First-principles data

formula; space group; case; expt.; method; remark; result
argutite (GeO2); -; -0.8% uniaxial strain along [100]; unstrained GeO2 (rutile-type, P42/mnm): highest zone-centre phonon = 873 cm⁻¹ (300 K, micro-Raman spectroscopy); DFT-PBEsol; without LO-TO splitting; highest optical phonon frequency at Γ 831 cm^-1
beta-FeB; Pnma; +2.25% uniaxial strain along [010]; unstrained FeB (beta-FeB type, Pnma): saturation moment per atom = 0.55 μB (4 K, magnetometry); DFT-PBE; -; net magnetization 0.57 μ_B/atom
Ti2Si3C5; No. 156; +1% uniaxial strain along [0001], other dimensions held; -; DFT-PBEsol; -; lowest zone-centre optic mode frequency (negative when imaginary) 84.58 cm^-1
B2 ScRu; No. 221; -; volume = 16.43 Å³/atom (diffraction); TPSS; -; volume 16.3 Å3/atom
TaVC2; No. 123; -; -; SevenNet-0 (machine-learned potential); -; formation energy per atom -0.49 eV/atom
Sn2PtS3Se3; No. 8; +2.4% biaxial strain in the (001) plane; -; optB88-vdW; -; computed min. direct gap 0.568 eV
La2In; P63/mmc; -; -; DFT-PBEsol; -; DOS within ~0.2 eV of EF 1.520 states/eV per atom
Mg3CdSe2Te2; Pmmm; -; -; DFT-PBEsol; -; "Voigt–Reuss–Hill shear modulus 34.50 GPa; Young's modulus E in the Hill approximation 86.37 GPa; polycrystalline Poisson's ratio ν (Hill average) 0.252; polycrystalline P-wave velocity 4.445 km/s; aggregate shear-wave velocity VS 2.560 km/s; θD from elastic constants 295.1 K"
α-V2O5; Pmmn; -; volume = 12.80 Å³/atom (292 K, diffraction); PET-OMat-S (machine-learned potential); doubtful: it relaxed to a cell whose proportions differ from the given one's by over 8%; volume 14.2 Å3/atom
W4MoN5; No. 187; +0.8% biaxial strain in the (0001) plane; -; DFT-PBEsol; -; volume 10.2 Å3/atom
ZrSi3O8; No. 42; -2% uniaxial strain along [001]; -; rigid-ion Morse (force field); -; "total energy per atom referenced to zero strain 2.012 meV per atom; uniaxial stress σ (positive in tension) -1.456 GPa"
VCo2NiSi2; Pmn21; -; -; RPBE; -; computed E_gap 0.00 eV
BaCaSn2O6; Pmm2; -; -; SevenNet-l3i5 (machine-learned potential); -; lowest zone-centre optic mode frequency (negative when imaginary) -124.2 cm^-1
Pb4Te3Se; No. 221; -; -; DFT-PBEsol; -; volume 32.1 Å3/atom
Si7Ge3Sn4; No. 160; +3% biaxial strain in the (10-10) plane, other dimensions held; -; DFT-PBEsol; -; "DOS within ~0.4 eV of EF 0.145 states/eV per atom; total energy per atom referenced to zero strain 20.03 meV per atom; mean in-plane stress (negative in compression) 4.092 GPa"
chalcopyrite AgInS2; No. 122; -; -; MACE-MPA-0+D3(BJ) (machine-learned potential); -; lowest zone-centre optic mode frequency (negative when imaginary) 32.65 cm^-1
TiW; No. 221; -1% biaxial strain in the (001) plane; -; EAM (force field); -; "total energy per atom referenced to zero strain 3.176 meV per atom; mean in-plane stress (negative in compression) -3.055 GPa"
delafossite AgCoO2; No. 166; -; -; PET-MAD-S 1.6 (machine-learned potential); -; volume 10.3 Å3/atom
Pd; -; -; volume = 14.75 Å³/atom (diffraction); DFT-PBE; -; volume 15.3 Å3/atom
InLiS; No. 12; at 4 GPa; -; DFT (r2SCAN); -; volume 22.2 Å3/atom
diamond (C); -; at 1.5 GPa; C (diamond, Fd-3m) at ambient pressure: static permittivity = 5.5 (298 K); DFT (LDA); -; static dielectric constant 5.8
ZrTi3Si8; No. 38; +1.5% uniaxial strain along [100], other dimensions held; -; DFT (r2SCAN); doubtful: the average over energy may be far from the value at the Fermi level itself, and can even change the other way; DOS within ~0.4 eV of EF 0.266 states/eV per atom
body-centered cubic Ag; -; -; -; PET-MAD-S 1.6 (machine-learned potential); -; "single-crystal elastic constant C11 75.47 GPa; single-crystal elastic constant C12 83.85 GPa; single-crystal elastic constant C44 55.19 GPa"
K2CuFeBr6; No. 123; -; -; DFT-PBE; -; "theoretical density 3.912 g/cm^3; average nearest-neighbor distance 2.776 angstrom; a-axis lattice constant 5.192 angstrom; c-axis lattice parameter 10.66 angstrom; average distance from the Br site to the atoms in its nearest-neighbour shell 2.583 angstrom"
HfMoCo2Si2; No. 31; -; -; MACE-MPA-0 (machine-learned potential); -; B0 220 GPa
AuPdPtSn; No. 216; -; -; DFT (LDA); -; "DOS within ~0.2 eV of EF 0.429 states/eV per atom; mean magnitude of the group velocity on the Fermi surface 8.831 10⁵ m/s"
Sc2InGa2N5; R3m; -; -; DFT-PBEsol; -; formation energy per atom -0.84 eV/atom
fluorite-type SrCl2; No. 225; -; electronic permittivity = 2.72 (fluorite, low temperature), refractive index = 1.65 (at 589 nm); DFT-PBEsol; -; "lowest zone-centre optic mode frequency (negative when imaginary) 140.9 cm^-1; average high-frequency dielectric constant 3.017; orientationally averaged refractive index in the long-wavelength limit 1.737; birefringence n∥ − n⊥ relative to the optic axis 0.000"
Hf4CP4; No. 139; -; -; PBE+rVV10L; doubtful: it includes the strain energy of another functional's geometry; formation energy per atom -0.49 eV/atom
LaYGeI2; -; 2D sheet; -; DFT-PBE; -; computed min. direct gap 0.507 eV
h-BN; P63/mmc; at 1.5 GPa; BN (hexagonal, P63/mmc) at ambient pressure: band gap = 5.8 eV (298 K); GW (G₀W₀@PBE); -; computed E_gap 4.80 eV
SnPtSe4; -; 2D sheet, +1.2% biaxial strain in its plane; -; DFT-PBEsol; -; EA 4.68 eV